rubidium aluminate (RbAlO2) (space group Fd-3m) by GGA-PBE -> V/N 16.8 Å³ per atom; vs observed: volume 15.47 Å³/atom (diffraction)